Simulation summary

tetragonal ZrGa$_3$ (I4/mmm)
functional: GGA-PBE
unit cell dimension a: 3.916 Å
c-axis length: 9.174 Å
calculated density: 7.090 g cm⁻³
mean distance to the closest neighbouring atom: 2.769 Å
minimum interatomic distance: 2.769 Å
observed: a = 3.971, c = 8.729 Å (diffraction)

rhombohedral Sb$_2$Se$_3$ (R-3m)
functional: PBE+D3(BJ)
unit cell dimension a: 4.027 Å
c-axis length: 28.04 Å
calculated density: 6.079 g cm⁻³
mean distance to the closest neighbouring atom: 2.837 Å
average layer-to-layer distance: 9.347 Å
observed: Sb2Se3 (R-3m): a = 4.02 Å (film, 15 nm, RHEED); Sb2Se3 (orthorhombic, Pnma): density 5.81 g/cm³

FeSe (P4/nmm)
functional: rev-vdW-DF2
remark: doubtful
unit cell dimension a: 3.642 Å
c-axis length: 5.466 Å
calculated density: 6.173 g cm⁻³
mean distance to the closest neighbouring atom: 2.300 Å
average layer-to-layer distance: 5.466 Å
observed: a = 3.78 Å (tP4), density 6.7 g/cm³ (300 K)

scheelite-type BaWO$_4$ (I4$_1$/a)
functional: GGA-PBE
unit cell dimension a: 5.700 Å
c-axis length: 12.90 Å
observed: a = 5.629, c = 12.728 Å (polycrystal, 97% dense, X-ray diffraction at room temperature)

cubic LiZnP (F-43m)
functional: GGA-PBE
unit cell dimension a: 5.750 Å
calculated density: 3.610 g cm⁻³
mean distance to the closest neighbouring atom: 2.490 Å
average distance from P to its 8 nearest neighbors: 2.490 Å
observed: a = 5.76 Å

Ga5AlN6 (R3), Fe substituting for Ga (site 1 of 3), 20% Fe
functional: r2SCAN meta-GGA
unit cell dimension a: 5.513 Å
c-axis length: 15.48 Å
average distance from the impurity site to the 4 nearest atoms: 1.973 Å
ΔV/V (per-atom volumes): 0.559 %

trigonal Zr$_2$NbN$_3$ (P-3m1), N-site O (next to 6 Zr), 1 in 12
functional: GGA-PBEsol
unit cell dimension a: 3.180 Å
c-axis length: 7.769 Å
average distance from the impurity site to the 6 nearest atoms: 2.328 Å
ΔV/V (per-atom volumes): 0.067 %

antifluorite Rb$_2$S (Fm-3m)
functional: r2SCAN meta-GGA
unit cell dimension a: 7.773 Å
calculated density: 2.870 g cm⁻³
mean distance to the closest neighbouring atom: 3.366 Å
minimum interatomic distance: 3.366 Å
observed: a = 7.65 Å, density 2.91 g/cm³ (293 K)

monoclinic CuCrBr$_4$ (P2/m)
functional: rVV10
unit cell dimension a: 5.989 Å
unit-cell parameter b: 3.726 Å
c-axis length: 6.685 Å
calculated density: 4.849 g cm⁻³
mean distance to the closest neighbouring atom: 2.572 Å
lattice angle β of the conventional cell: 92.65 °

orthorhombic Li$_4$H$_3$ZnN$_3$ (Imm2), Zn-site Ga, 1 in 4
functional: GGA-PBE
unit cell dimension a: 3.684 Å
unit-cell parameter b: 10.59 Å
c-axis length: 4.795 Å
average distance from the impurity site to the 4 nearest atoms: 2.024 Å
ΔV/V (per-atom volumes): 2.898 %

trigonal InGa$_4$AlN$_6$ (P3m1), N-site P (site 5 of 6), 1 in 24
functional: GGA-PBE
unit cell dimension a: 3.288 Å
c-axis length: 16.17 Å
average distance from the impurity site to the 4 nearest atoms: 2.212 Å
ΔV/V (per-atom volumes): 2.845 %

rhombohedral InAlO$_3$ (R3c)
functional: GGA-PBEsol
unit cell dimension a: 5.150 Å
c-axis length: 13.34 Å
calculated density: 6.172 g cm⁻³
mean distance to the closest neighbouring atom: 1.935 Å
minimum interatomic distance: 1.893 Å

NaAgCl2 (P2/m)
functional: GGA-PBE
unit cell dimension a: 6.838 Å
unit-cell parameter b: 4.018 Å
c-axis length: 9.813 Å

hexagonal BN (P-6m2)
functional: rVV10
unit cell dimension a: 2.520 Å
calculated density: 2.280 g cm⁻³
mean distance to the closest neighbouring atom: 1.455 Å
average layer-to-layer distance: 3.287 Å
observed: a = 2.504, c = 6.661 Å (α, hexagonal); BN (hexagonal B12): density 2.25 g/cm³ (X-ray density)

orthorhombic Mg$_2$Ga$_3$AlO$_8$ (Imm2), Ga-site Si (6-fold site), 1 in 6
functional: DFT-LDA
unit cell dimension a: 5.781 Å
unit-cell parameter b: 5.807 Å
c-axis length: 8.097 Å
average distance from the impurity site to the 6 nearest atoms: 1.824 Å
ΔV/V (per-atom volumes): 0.078 %

monoclinic GeSi$_9$ (Cm)
functional: GGA-PBEsol
unit cell dimension a: 12.81 Å
unit-cell parameter b: 3.868 Å
c-axis length: 9.457 Å